## ScYSb2O8 (#119)
HSE06 hybrid DFT results
computed bandgap: 4.26 eV

## AlB3As4 (#160), in the AlB3P4 lattice
HSE06 hybrid DFT results
computed bandgap: 0.00 eV

## La2InGaO6 (R-3)
r2SCAN-L results
remark: doubtful: the cell isn't fully relaxed
computed bandgap: 3.62 eV

## Ca6S5Te (#12)
GW (G₀W₀@r2SCAN) results
computed bandgap: 3.90 eV

## K3F2Br (#71), +4.5% uniaxial strain parallel to [100]
r2SCAN+rVV10 results
computed bandgap: 5.28 eV

## Au9Ti2Hf (#164)
r2SCAN meta-GGA results
computed bandgap: 0.00 eV

## AlSc2Y2N5 (#160)
HSE06 hybrid DFT results
computed bandgap: 1.09 eV

## CsN3 (#166)
HSE06 hybrid DFT results
computed bandgap: 4.90 eV

## In2YRbF6 (#146), 1.5 GPa
HSE06 hybrid DFT results
computed bandgap: 4.26 eV

## CaPS3 (R-3)
HISS results
computed bandgap: 4.36 eV

## vacancy-ordered double perovskite SnCs2Cl6 (#225)
DD-r2SCANH results
computed bandgap: 5.83 eV
measured: optical gap 4.53 eV (powder, diffuse reflectance)

## TaTiSi (P-62m), on the lattice of ZrTiSi
HSE06 hybrid DFT results
computed bandgap: 0.00 eV

## ZrHfGe2O8 (#119)
DD-r2SCANH results
computed bandgap: 7.44 eV

## TlPF6 (#166)
DD-RSH-CAM results
computed bandgap: 10.01 eV

## Al2ZnSiN4 (#6)
r2SCANh results
computed bandgap: 3.82 eV

## BaAs3 (#12)
HISS+SOC results
remark: doubtful
computed bandgap: 0.37 eV

## MoWNbO9 (#156)
vdW-DF2 results
computed bandgap: 0.00 eV

## Zn3SSe2 (I-4m2)
HSE06 hybrid DFT results
computed bandgap: 2.56 eV

## TiW (#131)
DFT-LDA results
computed bandgap: 0.00 eV

## InCuSr2O3Te (#129)
evGW0@r2SCAN results
computed bandgap: 1.07 eV

## Zr3Cd2O8 (#12), -0.8% uniaxial strain parallel to [001]
BLYP results
computed bandgap: 3.35 eV

## AlBP2 (#160), +3.6% shear, axes [1-100] and [0001]
DFT (PBEsol) results
computed bandgap: 0.15 eV

## Al9CuTi2 (#164)
HSE06 hybrid DFT results
computed bandgap: 0.00 eV

## Ir2C (Pnnm)
DFT (PBEsol) results
computed bandgap: 0.00 eV

## AlGaCuHf (#47)
HSE12s results
computed bandgap: 0.00 eV

## B3 BeS
HSE06 hybrid DFT results
computed bandgap: 4.16 eV
measured: band gap 5.5 eV

## PdGe2 (#58)
WC results
computed bandgap: 0.00 eV

## B5N3PAs (#44), (100) in-plane biaxial strain of +4.5%, no out-of-plane cell relaxation
B3PW91 results
computed bandgap: 1.59 eV

## gamma-TeO2 (#19)
DFT-LDA results
computed bandgap: 2.89 eV
measured: TeO2 (α, P41212): optical gap 3.75 eV

## La2Gd2O3N (#6)
HSE06 hybrid DFT results
computed bandgap: 0.00 eV

## Ca3BaSe4 (#221)
HSE06 hybrid DFT results
computed bandgap: 2.90 eV

## LaGd2Pb9 (P-3m1)
HISS results
computed bandgap: 0.00 eV